First-principles data

When AlCuHfIr (F-43m, No. 216) is calculated with HSE06, the DOS near E_F (about ±0.4 eV) is 0.492 states/eV per atom.
When the (100) face of AgCuIn2Se4 (I-42m, No. 121) (8.9 Å film) is calculated with HSE06, the calculated band gap E_g is 1.0 eV. Measurements on AgCuIn2Se4 (alloy, I-42d) find a band gap of 1.14 eV (film, optical absorption).
We ran r2SCAN on a neutral native boron interstitial in BMg3N3 (P63/m, No. 176) (28-atom cell) and found that its calculated HOMO-LUMO gap is 0.543 eV.
When the (11-20) face of AuBiCuIn (P3m1, No. 156) (6.5 Å film) is calculated with r²SCAN+SOC, the electron work function is 4.4 eV.
When TiRuRhAl (F-43m) is calculated with PBEsol, the DOS near E_F (about ±0.2 eV) is 0.069 states/eV per atom, the shear modulus (VRH average) is 128.0 GPa, the VRH Young's modulus is 323.4 GPa, the elastic stiffness c11 is 411.5 GPa, the elastic stiffness c12 is 136.0 GPa and the elastic stiffness c44 is 121.8 GPa.
We ran mBEEF on boron at the silicon position in Ag2MgSe4Si (I-42m, No. 121) (1 in 4) and found that its calculated widest band gap in the vicinity of the Fermi level is 1.374 eV and its calculated HOMO-LUMO gap is 0.000 eV.
When the (11-20) face of GeN2SiV4 (P-6m2, No. 187) (4.4 Å film) is calculated with HSE12s, the calculated band gap E_g is 0.0 eV.
We ran vdW-DF2 on GaPt2Zr2 (C2/c, No. 15) (remark: doubtful: it includes the strain energy of another functional's geometry) and found that its ΔH_f is -0.8 eV per atom.
When Cd substituting for Ca in SrCaRh2Ge2 (P4mm) (1 in 4) is calculated with HSE06, the DOS near E_F (about ±0.4 eV) is 0.394 states/eV per atom.
When BaCu2Sb2Se6 (P-1, No. 2) is calculated with r2SCAN, the unit-cell parameter a is 6.130 Å, the unit-cell parameter b is 7.373 Å and the unit cell dimension c is 8.775 Å.
When hafnium at the titanium position (7-fold site) in Te4Ti5 (I4/m, No. 87) (1 in 15) is calculated with rVV10, the DOS near E_F (about ±0.4 eV) is 0.901 states/eV per atom.
We ran HISS+SOC on Fr2ScAgCl6 (Fm-3m) and found that its calculated E_g^dir is 5.881 eV.
When the (110) surface of IrNiGe2 (Pmc21) (9.1 Å film) is calculated with optB86b-vdW, the electron work function is 4.7 eV.
When phosphorus at the sulfur position (8-fold site) in HgRb6S4 (P63mc, No. 186) (1 in 16) is calculated with LDA, the total spin magnetic moment of the cell is 1 Bohr magnetons and the max. atomic spin moment m_s is 0.735 Bohr magnetons.
When a freestanding sheet of RhSbSe4 (C2/m, No. 12) (3 layers) is calculated with HISS+SOC, the calculated E_g^dir is 1.628 eV.
We ran PBEsol on cadmium at the iridium position (site 1 of 2) in FeIr3 (P4/mmm, No. 123) (1 in 24) and found that its ΔE_sub is 1.0 eV.